{"formula": "Cd3In2GaP3Se3", "sg": "Cm, monoclinic", "case": "at a pressure of 2 GPa", "xc": "MACE-MPA-0+D3(BJ) (machine-learned potential)", "cell volume per atom [Å3/atom]": 25.1}
{"formula": "MgSiO3 post-perovskite", "sg": "Cmcm, orthorhombic", "case": "uniaxial [010] strain of -1%", "xc": "r2SCAN meta-GGA", "cell volume per atom [Å3/atom]": 8.0, "measured": "unstrained MgSiO3 (Pbca): volume 10.39 Å³/atom (diffraction)"}
{"formula": "ordered Cd0.2Zn0.8Se0.4Te0.6", "sg": "R3m, rhombohedral", "xc": "HISS+SOC", "cell volume per atom [Å3/atom]": 27.3}
{"formula": "CuAg", "sg": "P-3m1", "xc": "DFT (PBEsol)", "cell volume per atom [Å3/atom]": 14.2}
{"formula": "CdSc2SeTe3", "sg": "P1, triclinic", "xc": "r2SCAN+D3(BJ)-ATM+SOC", "cell volume per atom [Å3/atom]": 34.6}
{"formula": "LuH2O2Cl", "sg": "P21/m, monoclinic", "xc": "HSE06 hybrid DFT", "cell volume per atom [Å3/atom]": 11.7, "measured": "volume 11.46 Å³/atom (140 K, diffraction)"}
{"formula": "ordered Ge0.25Si0.75", "sg": "Pmmn, orthorhombic", "xc": "SCAN0", "cell volume per atom [Å3/atom]": 20.3}
{"formula": "downeyite (SeO2)", "case": "biaxially strained by -3% in the (001) plane", "xc": "r2SCAN+D3(BJ)", "cell volume per atom [Å3/atom]": 13.8, "measured": "unstrained SeO2 (P42/mbc): volume 14.58 Å³/atom (139 K, diffraction)"}
{"formula": "Ca2Pt3Si", "sg": "R-3m, rhombohedral", "xc": "DFT-LDA", "cell volume per atom [Å3/atom]": 17.2}
{"formula": "BeZnSe2", "sg": "Pmn21, orthorhombic", "xc": "PBEsol+D3", "cell volume per atom [Å3/atom]": 19.0}
{"formula": "ZrIrCoAl", "sg": "F-43m, cubic", "xc": "vdW-DF-cx", "cell volume per atom [Å3/atom]": 14.8}
{"formula": "BaCaLa2Cu", "sg": "P4/mmm, tetragonal", "xc": "PET-OMAD-S (machine-learned potential)", "cell volume per atom [Å3/atom]": 37.1}